crystal	space group	case	functional	cell volume per atom [Å³/atom]	measured
Cd2SSe	P3m1	uniaxial strain ∥ [0001]: +2%	PBE+D3(BJ)	26.8	-
hafnium platinum sulfide (HfPtS4)	P2/m	-	PBE+D3(BJ)	19.8	-
YIn2AlO6	R3	+0.8% uniaxial strain along [0001]	MACE-MPA-0+D3(BJ) (machine-learned potential)	12.2	-
SrC2N2Se2	C2/c	uniaxial strain ∥ [001]: -2.4%	DFT (PBEsol)	19.9	-
AlGa2AsSb2	P3m1	-	DFT (PBEsol)	26.6	-
Cu3AsS4	Pmn21	-	PBEsol+D3(BJ)	17.4	volume 18.37 Å³/atom (diffraction)
CaPb2 intermetallic	P6_3/mmc	-	DFT-LDA	29.1	-
Hg3NF3	Pm-3m	-	DFT (PBE)	16.5	-
In2ScAlO4	P-3m1	-	revPBE	13.8	-
BeGeCTe	R3m	-	rev-vdW-DF2	16.7	-
magnesium cadmium zinc oxide (Mg2CdZn3O6)	P3m1	+3% biaxial strain parallel to (0001)	DFT (PBE)	13.4	-
GeSiCSn	P3m1	uniaxial strain ∥ [11-20]: -2.4%	DFT (PBE)	18.7	-
zirconium hafnium silicide (ZrHf3Si4)	Pmm2	-	PET-OMAD-S (machine-learned potential)	17.3	-
Al3GaAsSb3	Cm	-	LAK	28.8	-
MoWS2Te2	P-6m2	+1.5% biaxial strain parallel to (0001)	PBE+D3(BJ)	20.9	-
cubic BaTiO3	Pm-3m	+1% uniaxial strain along [111]	DFT (r2SCAN)	13.0	unstrained BaTiO3 (Pm-3m): volume 12.86 Å³/atom (diffraction)